First-principles data

| Compound | Space group | System | Method | Remark | Result | experiment |
|---|---|---|---|---|---|---|
| cubic perovskite calcium metastannate | - | - | GW (G0W0@LDA) | - | theoretical band gap 3.6 eV | CaSnO3 (perovskite, Pnma): optical gap = 4.44 eV |
| orthorhombic Hf₃SrBa₂O₉ | Cmmm | - | PBEsol | doubtful | hole mass (harmonic mean over directions) 1.206 m_e | - |
| CuAlBr4 | C2/m | - | PBE+D3(BJ) | - | volume 24 Å³ per atom | CuAlBr4 (P-42c): volume = 29.04 Å³/atom (293 K, diffraction) |
| rhombohedral Ga₃B₂NP₄ | R3m | under +4.5% shear between [0001] and [112̄0] | LDA | - | energy relative to the unstrained cell 6.139 meV/atom; shear stress 2.920 GPa | - |
| Ga3AlO6 | Cm | -1.5% uniaxial strain along [001] | PBE | - | lattice constant a 12.40 Å; lattice constant b 3.038 Å; lattice constant c 5.751 Å; density 5.235 g/cm³; mean distance to the nearest neighbour 1.874 Å; shortest distance from O to its first shell of neighbours 1.846 Å | - |
| TiWAlC | P-6m2 | at 8 GPa | MACE-MPA-0 (machine-learned potential) | - | volume 13 Å³ per atom | - |
| ZrWS4 | P2/m | at 0.5 GPa | rev-vdW-DF2 | - | volume 19 Å³ per atom | - |
| trigonal AlGaAsSb | P3m1 | - | PBE | without LO-TO splitting | highest zone-center phonon 343 cm⁻¹ | - |
| cubic Ti₃SiC₄ | P4̄3m | in the Sn₃SiC₄ lattice | PBEsol | - | hole mass (harmonic mean over directions) 1.470 m_e | - |
| orthorhombic NiPtFe₂ | Pmmm | - | LDA | doubtful: it includes the strain energy of another functional's geometry | formation energy 0.0 eV per atom | - |
| monoclinic Al₃InZn₂O₈ | Cm | -1.5% equibiaxial strain in (010) | PBE | - | volume 11 Å³ per atom | - |
| orthorhombic VZrSiGe | Pmm2 | under an applied pressure of 10 GPa | r²SCAN | - | density of states within about 0.2 eV of the Fermi level 0.462 states/eV per atom | - |